Simulation summary

With DFT (PBEsol), we obtain for Hf<sub>3</sub>V (P6<sub>3</sub>/mmc) a volume of 20 Å³ per atom.
Calculations on BNiW (Pnma) with DFT (PBEsol) yield a volume of 10 Å³ per atom.
Calculations on GeSi<sub>4</sub> (Pnma) with HSE06+D3 yield a volume of 20 Å³ per atom.
With r²SCAN+U, we obtain for MgNiO<sub>2</sub> (R-3m) a volume of 9 Å³ per atom.
Calculations on KCdCl3 (Pnma) with r²SCAN+rVV10 yield a volume of 25 Å³ per atom.
With r2SCAN meta-GGA, we obtain for Hf3Ti2TaN6 (P63/mmc) a volume of 11 Å³ per atom.
With DFT (PBEsol), we obtain for ZnZr<sub>3</sub> (Pm-3m) a volume of 20 Å³ per atom.
With r2SCAN meta-GGA, we obtain for Ti8C7 (Fm-3m) a volume of 11 Å³ per atom.
Calculations on AuZn2 (I4/mmm) with r2SCAN meta-GGA yield a volume of 15 Å³ per atom.
With r2SCAN meta-GGA, we obtain for BaO<sub>12</sub>Pb<sub>8</sub>Rb<sub>6</sub> (R3) a volume of 25 Å³ per atom.
Calculations on N<sub>8</sub>Sc<sub>7</sub>Zn (Fm-3m) with r2SCAN meta-GGA yield a volume of 11 Å³ per atom.
With r2SCAN meta-GGA, we obtain for CN<sub>4</sub>Ta<sub>4</sub> (I4/m) a volume of 12 Å³ per atom.
When KBiP2Se6 (P21) is measured, the volume is 27.13 Å³/atom (diffraction). Calculations on beta-KBiP2Se6 with r2SCAN meta-GGA yield a volume of 28 Å³ per atom.
Calculations on O<sub>12</sub>Pb<sub>6</sub>Te (R3) with r2SCAN meta-GGA yield a volume of 15 Å³ per atom.
Calculations on C<sub>6</sub>Ca<sub>2</sub>LiS<sub>2</sub> (R3m) with DFT (PBEsol) yield a volume of 14 Å³ per atom.
Calculations on Ca<sub>4</sub>Pd (I4/mmm) with r2SCAN meta-GGA yield a volume of 37 Å³ per atom.
Calculations on As<sub>14</sub>Ga<sub>4</sub>K<sub>3</sub>Mn<sub>12</sub>NaSr<sub>3</sub>Te<sub>2</sub> (P-3m1) with r2SCAN meta-GGA yield a volume of 25 Å³ per atom.
Calculations on Zn3Al (R-3m) with r2SCAN meta-GGA yield a volume of 15 Å³ per atom.
Calculations on Pt2Se3S (P-3m1) with HSE06+D3 yield a volume of 19 Å³ per atom.
Calculations on CSSc<sub>2</sub> (R-3m) with r2SCAN meta-GGA yield a volume of 15 Å³ per atom.
Calculations on Al<sub>7</sub>GeSb<sub>7</sub>SiSn<sub>2</sub> (P3m1) with r²SCAN+rVV10 yield a volume of 29 Å³ per atom.
As measured, CaTiO3 (Pnma) has a volume of 11.18 Å³/atom (diffraction). Calculations on CaTiO<sub>3</sub> (calcium titanate) (R-3c) with HSE06 hybrid DFT yield a volume of 11 Å³ per atom.
Calculations on Pt<sub>7</sub>Se<sub>6</sub>Te<sub>2</sub> (P-3m1) with rev-vdW-DF2 yield a volume of 21 Å³ per atom.
Calculations on AsGeTa (C2/m) with r2SCAN meta-GGA yield a volume of 18 Å³ per atom.
Experiment gives Cl4CuGa (P-42c) a volume of 24.90 Å³/atom (288 K, diffraction). Calculations on Cl<sub>4</sub>CuGa (P-42c) with r²SCAN+D4 yield a volume of 24 Å³ per atom.
With HSE06 hybrid DFT, we obtain for Y3AgCuAuTe6 (Cm) a volume of 31 Å³ per atom.
With r2SCAN meta-GGA, we obtain for AuBaF (P4/nmm) a volume of 24 Å³ per atom.
Calculations on O<sub>8</sub>P<sub>2</sub>Rb<sub>3</sub>Sc (P-3m1) with r2SCAN meta-GGA yield a volume of 15 Å³ per atom.
With r²SCAN+rVV10, we obtain for AlBrCl<sub>5</sub>GaH<sub>4</sub>S<sub>2</sub> (P1) a volume of 21 Å³ per atom.
With r2SCAN meta-GGA, we obtain for elpasolite Cs2NaErF6 a volume of 18 Å³ per atom.
Calculations on Al<sub>2</sub>AsGeK (P2<sub>1</sub>/c) with r²SCAN+rVV10 yield a volume of 24 Å³ per atom.
With r2SCAN meta-GGA, we obtain for CdHgMg<sub>2</sub> (Fm-3m) a volume of 20 Å³ per atom.